1. Sb6SeTe8, neutral tellurium vacancy (site 2 of 4) in a sheet, 30-atom simulation cell: HSE12 calculated largest Eg near the Fermi energy 1.104 eV, calculated ε(lowest unoccupied) − ε(highest occupied) 1.104 eV
2. ScCrO4 (space group I41/amd), (110) surface, 7.2 Å film: hybrid DFT (HSE06) (remark: doubtful: the run may have ended in a false, metastable or unconverged electronic or spin state) density of states within about 0.2 eV of the Fermi energy 0.251 states/eV per atom, spin polarization near the Fermi level 100 %
3. CrPt2Pd (space group P4/mmm): hybrid DFT (HSE06) density of states within about 0.4 eV of the Fermi energy 0.691 states/eV per atom, spin polarization near the Fermi level 44.45 %, highest spin magnetic moment among all atomic sites 3.459 μ_B
4. CsMg2Cd2As3 (space group Pmmm), neutral As vacancy (4-fold site), 32-atom cell: DFT (r2SCAN) calculated largest Eg near the Fermi energy 0.791 eV, calculated ε(lowest unoccupied) − ε(highest occupied) 0.000 eV
5. La6CN2 (space group P-1): OFR2 (remark: doubtful: it includes the strain energy of another functional's geometry) enthalpy of formation -0.8 eV/atom
6. YCoSn (space group Pnma), platinum atom occupying a cobalt lattice site, substituted fraction x = 1/8: DFT (r2SCAN) substitutional energy -3.4 eV
7. Ag3SbTe4 (space group Pmn21), hafnium atom occupying an antimony lattice site, substituted fraction x = 1/4: hybrid DFT (HSE06) (remark: doubtful: it includes the strain energy of another functional's geometry) substitutional energy -1.6 eV
8. Zr2TaSe6 (space group R-3), sheet, 2 layers: vdW-DF2 cleavage energy 0.3 J/m²
9. FeCoNi6 (space group Fm-3m): DFT (r2SCAN) enthalpy of formation -0.1 eV/atom
10. (10-10)-oriented Hf2Mn3Ge surface (space group P63/mmc), d_slab = 12.8 Å: hybrid DFT (HSE06) density of states within about 0.2 eV of the Fermi energy 0.513 states/eV per atom, spin polarization near the Fermi level -28.90 %, highest spin magnetic moment among all atomic sites 4.122 μ_B
11. AgBiW2O8 (silver bismuth tungstate) (space group C2/m), neutral tungsten vacancy (4-fold site), 24-atom simulation cell: DFT-PBEsol net spin magnetisation per cell 2 μ_B, highest spin magnetic moment among all atomic sites 0.373 μ_B
12. RuRh2Pd (space group R-3m): DFT-PBEsol wavenumber of the lowest-lying optical phonon at the Brillouin zone centre (negative if imaginary) 80.63 1/cm
13. PdPb2, (100) surface slab, about 14 Å thick, with indium in place of the outermost lead: hybrid DFT (HSE06) density of states within about 0.2 eV of the Fermi energy 0.468 states/eV per atom
14. Yb2OS2 (space group P21/c), (010) surface, 6.7 Å film: DFT (r2SCAN) (remark: 4f levels left out) electron affinity χ 3.4 eV
15. TaSn2 (space group P6222): DFT (r2SCAN) V/N 21 Å3/atom [measured: TaSn2 (Fddd): volume = 22.04 Å³/atom (diffraction)]
16. (1 1 0)-oriented FeNi5 surface (space group P4/mmm), d_slab = 10.4 Å: DFT (r2SCAN) surface formation energy 2.5 J/m²
17. CoCu3 (space group C2/m): DFT (r2SCAN) density of states within about 0.2 eV of the Fermi energy 0.451 states/eV per atom, average vF 5.066 10⁵ m/s, spin polarization near the Fermi level -38.73 %, highest spin magnetic moment among all atomic sites 1.941 μ_B
18. CdSn2Se2S (space group I4/mmm): TM calculated electronic band gap 0.0 eV
19. Cd2Ta2O7 (cadmium pyrotantalate) (space group C2/m): hybrid DFT (HSE06) optical transition energy (median) 9.470 eV
20. Al (space group I4/mmm), Cd substituting for Al, 1 in 36: PET-MAD-S 1.6 (machine-learned potential) substitutional energy 0.6 eV
21. CaAgAu3P2 (space group Amm2): PET-MAD-S 1.6 (machine-learned potential) V/N 19 Å3/atom
22. (1 1 0)-oriented Mg2FeGa3 surface (space group Cmcm), d_slab = 9.0 Å: DFT-PBEsol electron work function 4.0 eV
23. Lu4Zr3O12 (space group P-1), scandium atom occupying a zirconium lattice site (site 2 of 2), substituted fraction x = 1/6: DFT (r2SCAN) net spin magnetisation per cell 1 μ_B, highest spin magnetic moment among all atomic sites 0.188 μ_B
24. Ti4P3 (space group I-43d), neutral P interstitial, 28-atom cell, P-rich: hybrid DFT (HSE06) (remark: doubtful: it includes the strain energy of another functional's geometry) E_f 3.9 eV